DFT results

| Crystal | Space group | System | Theory | Remark | Result | experimental value |
|---|---|---|---|---|---|---|
| Co2 Mo1 Ru4 W1 | P-6m2, #187 | - | revPBE | - | N(E) within ~0.2 eV of EF 1.120 states/eV per atom; spin polarisation near the Fermi level -0.27 %; largest local spin magnetic moment μ_spin 1.398 μ_B | - |
| GeScSb3S7 | P3m1 | -3% uniaxial strain along [0001], other dimensions held | rVV10 | - | strain-induced change in total energy 4.060 meV/atom; uniaxial stress (tension positive) -1.889 GPa | - |
| PbSi3C2Ge2 | P3m1 | - | DFT (PBEsol) | - | ΔHf 0.6 eV/atom | - |
| Pd1 Sb2 Sn1 | R3m, #160 | [11-20], [1-100] shear strain component = +0.75% | DFT (PBEsol) | - | N(E) within ~0.2 eV of EF 0.405 states/eV per atom; avg. Fermi velocity vF 7.088 10⁵ m/s; strain-induced change in total energy 0.046 meV/atom; shear stress τ 0.067 GPa | - |
| Al1 B1 Ba1 F2 O3 | P-62c, #190 | uniaxial strain ∥ [0001]: -1.5% | HSE06@PBE | - | theoretical VBM–CBM gap 8.4 eV | unstrained Al1 B1 Ba1 F2 O3 (P-62c): optical gap = 7.52 eV (UV absorption edge) |
| Pb3 S2 Se1 | P-3m1, #164 | biaxial ε∥ = +1.6%, (0001) plane | HSE06 hybrid DFT | - | theoretical VBM–CBM gap 0.3 eV | - |
| Co2 Ge1 Ni2 Si3 | Pm, #6 | - | DFT (PBE) | - | ΔHf -0.5 eV/atom | - |
| Al1 Au1 Se1 Te1 | R3m, #160 | - | SevenNet-0 (machine-learned potential) | - | lowest Γ-point phonon frequency excluding acoustic modes (imaginary reported as negative) 35.03 cm-1 | - |
| Cu2 Ge1 O4 Sn1 | P4mm, #99 | fixed Cu2CdSnO4 cell | vdW-DF-C09 | - | N(E) within ~0.2 eV of EF 0.404 states/eV per atom | - |
| rubidium fluoride | F-43m, #216 | - | SevenNet-0 (machine-learned potential) | - | volume 31 Å³/atom | RbF (Fm-3m): volume = 22.43 Å³/atom (diffraction) |
| Ag1 F6 Ni1 Rb2 | Fm-3m, #225 | - | PBE+U | - | ΔHf -2.4 eV/atom | - |
| Sn4PbGe5 | R3m | - | GFN1-xTB (tight binding) | - | isotropic shear modulus μ (Hill approximation) 18.91 GPa; isotropic Young's modulus in the Voigt–Reuss–Hill (VRH) scheme 51.15 GPa; elastic modulus C11 81.95 GPa; elastic modulus C12 44.99 GPa; elastic modulus C13 43.46 GPa; elastic modulus C33 94.50 GPa | - |
| Al2 In1 N4 Y1 | P-42m, #111 | biaxial ε∥ = +1%, (110) plane | PET-OMAD-S (machine-learned potential) | - | volume 13 Å³/atom | - |
| Ag2 As2 Hg1 Mg1 S6 | P1, #1 | +1.5% uniaxial deformation along [100], cell otherwise fixed | r2SCAN meta-GGA | - | theoretical Eg^dir 1.836 eV | - |
| FeCo2Ni | P4/mmm | - | DFT (PBE) | - | N(E) within ~0.2 eV of EF 1.183 states/eV per atom; avg. Fermi velocity vF 2.634 10⁵ m/s; spin polarisation near the Fermi level -69.77 %; largest local spin magnetic moment μ_spin 2.498 μ_B | - |
| MnFe2Co2Ni7 | Amm2 | -2.4% biaxial strain in the (001) plane | DFT (PBEsol) | - | longest Fe–X distance (X = first-shell neighbor) 2.507 Å; strain perpendicular to the (001) plane 1.564 % | - |
| cobalt digermanide | Cmce, #64 | biaxial ε∥ = +0.5%, (001) plane | LDA (VWN) | - | N(E) within ~0.4 eV of EF 0.424 states/eV per atom | - |
| Co3Pd2Ge2Si3 | Cmmm | at 8 GPa | DFT (PBEsol) | - | longest Ge–X distance (X = first-shell neighbor) 2.706 Å; volumetric strain -8.756 % | - |
| Zn2HfSnO6 | R3 | -0.8% biaxial strain in the (10-10) plane | DFT (PBE) | - | me* 0.28 m_0 | - |
| Ge1 Hf1 O8 Si2 | Imm2, #44 | P = 5 GPa | r2SCAN meta-GGA | - | theoretical Eg^dir 3.593 eV | - |
| Co1 Hf3 Hg2 Y3 | Amm2, #38 | uniaxial strain ∥ [010]: -1.6% | DFT (PBEsol) | - | N(E) within ~0.2 eV of EF 1.280 states/eV per atom; strain-induced change in total energy 1.227 meV/atom; uniaxial stress (tension positive) -0.991 GPa | - |
| Ge1 S3 Se1 Sn1 | P3m1, #156 | fixed ZrSnS3Se cell | rVV10 | - | bulk modulus 25 GPa | - |
| cubic strontium fluoride | Fm-3m, #225 | - | r2SCAN+rVV10 | without LO-TO splitting | highest optical phonon frequency at Γ 301 cm-1 | highest zone-centre phonon = 383 cm⁻¹ (fluorite, 300 K) |
| wurtzite boron phosphide | P6_3mc, #186 | biaxial ε∥ = +1%, (0001) plane | SCAN | - | me* 0.34 m_0 | unstrained BP (zincblende, F-43m): electron mass = 0.67 m_e (300 K) |